Calculated properties

Ga4TeSeS2 in No. 156, (0001)-plane biaxial strain: -1.6% / HSE06@PBE / calculated band gap Eg 0.91 eV
HfSSe in No. 164, P-3m1 configuration, 38% heteroatomic pairs / HSE06@PBE / calculated band gap Eg 1.12 eV
GaAl6N7 in No. 160, 10 GPa / PBEsol / calculated band gap Eg 2.70 eV
TiPtNi2Si4 in Pm, on the lattice of ZrPtNi2Si4 / PBEsol / calculated band gap Eg 0.00 eV
Sn3MoSe6Te2 in No. 6 / HSEsol / calculated band gap Eg 0.00 eV
Bi2Mn2O3Se2 in No. 139, uniaxially strained by +2% along [100] / LDA (remark: not the ground state) / calculated band gap Eg 0.00 eV
columbite MgNb2O6 / r2SCAN / calculated band gap Eg 4.10 eV [experimental value: optical gap 4.2 eV (single crystal, 15 K, optical absorption edge)]
Li2BiF5 in No. 87 / PBE (remark: doubtful: the cell may not be fully relaxed) / calculated band gap Eg 4.08 eV
RuPt in No. 187, 8 GPa / LDA / calculated band gap Eg 0.00 eV
TiV2NbSe8 in No. 35 / BLYP / calculated band gap Eg 0.00 eV
PtCuAl2 in P2/m, -1.5% biaxial strain in the (001) plane / LDA / calculated band gap Eg 0.00 eV
Pt4GeSi in No. 26 / LDA (VWN) / calculated band gap Eg 0.00 eV
AlIn2Ga3As6 in No. 157 / HSE06 / calculated band gap Eg 0.92 eV
Sn5Si3 in No. 156, 2 GPa / PBE / calculated band gap Eg 0.00 eV
Ge2N2O in Imm2, +3% uniaxial strain along [010], other dimensions held / HSE06@PBE / calculated band gap Eg 3.53 eV
Sr2ZrTiO6 in No. 225, uniaxially strained by +1% along [111] / PBEsol / calculated band gap Eg 2.41 eV
YAl2GaO6 in No. 146 / PBEsol / calculated band gap Eg 4.08 eV
SnSiO4 in No. 65, (001)-plane biaxial strain: -1% / PBEsol / calculated band gap Eg 2.24 eV
Ge2HfTiO6 in No. 225 / HSE06 / calculated band gap Eg 2.87 eV
NaLiTa2O6 in No. 146 / r2SCAN / calculated band gap Eg 5.08 eV
Rb2CaHfSe4 in No. 12, ε = +3.6% along [100], all other strain components zero / PBEsol / calculated band gap Eg 0.86 eV
Cd2Hg2ZnTe5 in No. 160, (0001)-plane biaxial strain: -0.75% / PBE / calculated band gap Eg 0.00 eV
CsAgO in No. 139, I4/mmm symmetry prior to optimization / PBEsol+D3(BJ) / calculated band gap Eg 1.43 eV
Sn4S7Se in R3m / HSE06@PBE / calculated band gap Eg 1.68 eV
sylvite (KCl) / PBE / calculated band gap Eg 5.04 eV [experimental value: band gap 8.5 eV]
LiCuIn2Se4 in No. 82, (001)-plane biaxial strain: -1.2% / PBE / calculated band gap Eg 0.38 eV [experimental value: unstrained LiCuIn2Se4 (alloy, I-42d): band gap 1.5 eV]
InGa3SeS3 in No. 156, (0001)-plane biaxial strain: -0.8% / GW (G0W0 from PBE) / calculated band gap Eg 2.16 eV
Ga3P2Sb in P3m1 / HSE06 / calculated band gap Eg 0.53 eV [experimental value: Ga3P2Sb (alloy, F-43m): band gap 1.65 eV (film)]
RbAgO in I4/mmm, started as I4/mmm / PBE / calculated band gap Eg 1.41 eV
MoSe2, nanosheet / r2SCAN / calculated band gap Eg 1.53 eV
In2GaAlN4 in No. 6 / LDA / calculated band gap Eg 0.66 eV
CrNbS4, sheet / HSE03 (remark: not the ground state) / calculated band gap Eg 0.00 eV